Computed values

r²SCAN run on IrSnTe in P21/c, biaxial ε∥ = -3%, (001) plane finished: volume = 21.8 Å³ per atom
HSE06 run on Ni2CuAl in Pmmm finished: volume = 11.4 Å³ per atom
r²SCAN run on Pb2HgSn3Se6 in C2/m finished: volume = 28.2 Å³ per atom
MACE-MPA-0 (machine-learned potential) run on In3GaN3Sb in R3m finished: volume = 18.7 Å³ per atom
optB88-vdW run on AgAuGa2Se4 in I-4 finished: volume = 26.2 Å³ per atom
HSE06 run on Cu4SSeTe2 in P3m1, +2% biaxial strain in the (10-10) plane finished: volume = 21.2 Å³ per atom
r²SCAN run on Ge3C in P-4m2 finished: volume = 17.0 Å³ per atom
vdW-DF3-opt1 run on kesterite Cu2ZnSnSe4 in I-4, +1% biaxial strain in the (100) plane finished: volume = 23.1 Å³ per atom; vs lab value: unstrained Cu2ZnSnSe4 (I-42m): volume = 22.93 Å³/atom (diffraction)
MACE-MPA-0 (machine-learned potential) run on CsO in Cmce finished: volume = 28.5 Å³ per atom; vs lab value: CsO (Immm): volume = 26.11 Å³/atom (diffraction)
SevenNet-l3i5 (machine-learned potential) run on In3Ga3AlP7 in R3m finished: volume = 23.1 Å³ per atom
HSE06 run on ZnPd2In in Fm-3m finished: volume = 15.9 Å³ per atom
PET-OMat-S (machine-learned potential) run on Na3NbSe4 in I-43m finished: volume = 26.7 Å³ per atom
HSEsol run on B2NP in Pmn21 finished: volume = 8.4 Å³ per atom
B3LYP run on PbGeSi2O8 in Immm finished: volume = 9.9 Å³ per atom
r²SCAN run on Ca2Ge3O8 in C2/m finished: volume = 11.6 Å³ per atom
r²SCAN run on Hg3AsClI2 in Pm finished: volume = 33.6 Å³ per atom
rVV10 run on AlS in P63/mmc finished: volume = 22.2 Å³ per atom
HSE06 run on Sn2HfGeAs4 in Cm finished: volume = 29.2 Å³ per atom
PBEsol run on GaAl6P4As3 in R3m finished: volume = 21.4 Å³ per atom
HSEsol run on Tl7Sn3 in C2/m finished: volume = 27.9 Å³ per atom
SevenNet-l3i5 (machine-learned potential) run on MgPt2In in I4/mmm finished: volume = 16.8 Å³ per atom
r2SCAN+SOC run on In2Al2SbAs3 in Cm finished: volume = 27.0 Å³ per atom
optB88-vdW run on AuIn4AlTe8 in P-42m finished: volume = 35.7 Å³ per atom
SOGGA run on Ba2AuCu2 in R-3m finished: volume = 31.4 Å³ per atom
r²SCAN run on HgGePAs in I212121 finished: volume = 23.8 Å³ per atom
SevenNet-l3i5 (machine-learned potential) run on AuB in P-3m1 finished: volume = 13.1 Å³ per atom
HSE06 run on CdHfN2 in P3m1 finished: volume = 13.6 Å³ per atom
MACE-MPA-0 (machine-learned potential) run on Sc2GeSe in P63/mmc finished: volume = 21.2 Å³ per atom
PET-MAD-S 1.6 (machine-learned potential) run on K2CdSnS3Se in Cm finished: volume = 29.0 Å³ per atom
r²SCAN run on MgAgO2 in Cmmm finished: volume = 11.1 Å³ per atom
r²SCAN run on Lu5ScWO12 in P1 finished: volume = 12.6 Å³ per atom
SCAN+rVV10 run on CsLiMgTe2 in I-4m2 finished: volume = 33.3 Å³ per atom